crystal	symmetry	case	theory	result	experiment
AgInZr2	I4/mmm, No. 139	point defect Ga_In, 1 out of 8	r²SCAN	substitution energy E_sub -0.26 eV	-
Cu3GaGe4Y2	P-4m2, No. 115	-	HSE12s	electronic DOS in a window of about ±0.4 eV centered on the Fermi energy 0.152 states/eV per atom	-
Pb2CdSnTe4	P4mm	P substituting for Te (next to 1 Cd, 1 Pb and 4 Sn), 1 in 16	LDA	electronic DOS in a window of about ±0.4 eV centered on the Fermi energy 0.284 states/eV per atom	-
CoF6Sn	R-3, No. 148	-	GGA-PBEsol	unit-cell edge length a 5.231 angstrom; unit cell dimension c 13.77 angstrom; crystal density 4.452 g/cm^3; average nearest-neighbor distance 1.992 angstrom; shortest interatomic distance 1.989 angstrom	a = 5.21 Å (powder, uncertain last digit)